[hybrid DFT (HSE06)] Mg3LiHg2 in P4/mmm: theoretical electronic band gap = 0.00 eV
[DFT (LDA)] Zr3HfO8 in Pmm2: theoretical electronic band gap = 3.99 eV
[revM11] Au2HgSiS2Se2 in No. 42: theoretical electronic band gap = 4.84 eV
[DFT (LDA)] C4H12F4O2Se2Sn2 in No. 2: theoretical electronic band gap = 3.59 eV
[LDA (VWN)] LaIrSbO6 in No. 149, -3% biaxial strain in the (0001) plane: theoretical electronic band gap = 0.00 eV
[PBEsol0] sinoite (disilicon dinitride oxide), +3.6% shear strain between [100] and [010]: theoretical electronic band gap = 7.22 eV
[hybrid DFT (HSE06)] V2MoTe6 in No. 187: theoretical electronic band gap = 0.51 eV
[DFT (r2SCAN)] MgCr2Pd9 in No. 139 (remark: not the ground state): theoretical electronic band gap = 0.00 eV
[GW (G0W0@r2SCAN)] ruthenium tetroxide (RuO4) in No. 15, +1% biaxial strain in the (001) plane: theoretical electronic band gap = 4.90 eV
[LAK] MgSc2N in No. 194: theoretical electronic band gap = 0.00 eV
[HISS] ZrFe5B2 in No. 71, spins ferromagnetic: theoretical electronic band gap = 0.00 eV
[MVS] CrPd9Ag2 in No. 123, spins ferromagnetic: theoretical electronic band gap = 0.00 eV
[HSEsol] C7H7BrN2S in No. 2, at 2 GPa: theoretical electronic band gap = 4.19 eV
[PBEsol+DMFT] Rh3Co4Ni in No. 6, +6.75% shear strain between [100] and [010]: theoretical electronic band gap = 0.00 eV
[HSE06@PBE] BaTaNO2 in No. 123: theoretical electronic band gap = 1.67 eV; vs experimental value: BaTaNO2 (alloy, Pm-3m): band gap 1.87 eV (diffuse reflectance)
[DFT (PBEsol)] Ti2CrIr2CuGa2 in No. 42: theoretical electronic band gap = 0.00 eV
[hybrid DFT (HSE06)] NbPd2Al in No. 123: theoretical electronic band gap = 0.00 eV
[hybrid DFT (HSE06)] Rb2K2AgAuAs2 in No. 6, on the lattice of Rb2K2AgAuP2: theoretical electronic band gap = 1.73 eV
[DFT (PBEsol)] CuCoRhF6 in No. 149, spins parallel: theoretical electronic band gap = 0.15 eV
[DFT (LDA)] Cu2HgSiS4 in No. 121, at 2 GPa: theoretical electronic band gap = 0.51 eV
[hybrid DFT (HSE06)] NaCrSe2 in P-3m1, at 1.5 GPa: theoretical electronic band gap = 1.46 eV
[DFT (r2SCAN)] Nb5Ag3 in No. 35, on the lattice of W5Ag3: theoretical electronic band gap = 0.00 eV
[hybrid DFT (HSE06)] Sc4IrAu2Zn in R-3m, on the lattice of Sc4IrCu2Zn: theoretical electronic band gap = 0.00 eV
[r2SCAN+SOC] Cr4N in No. 221: theoretical electronic band gap = 0.00 eV
[PBEsol0] SnZnSe2 in No. 122: theoretical electronic band gap = 1.61 eV
[GW (G0W0@HSE06)] CsNa2P in No. 225: theoretical electronic band gap = 2.14 eV
[TPSSh] α-silver gallium oxide, +2.25% biaxial strain in the (0001) plane, other dimensions held: theoretical electronic band gap = 1.38 eV; vs experimental value: unstrained AgGaO2 (α, delafossite, R-3m): band gap 2.38 eV
[r2SCANh] KYNiCl6 in No. 149: theoretical electronic band gap = 4.18 eV
[hybrid DFT (HSE06)] ScY2Ga2N5 in Imm2: theoretical electronic band gap = 2.32 eV
[DFT (r2SCAN)] LaAlP2O6 in No. 166: theoretical electronic band gap = 3.20 eV
[DFT (r2SCAN)] BeZn3Se4 in No. 215, -3% uniaxial strain along [001]: theoretical electronic band gap = 2.42 eV
[DFT (r2SCAN)] SrTiSb in No. 139: theoretical electronic band gap = 0.00 eV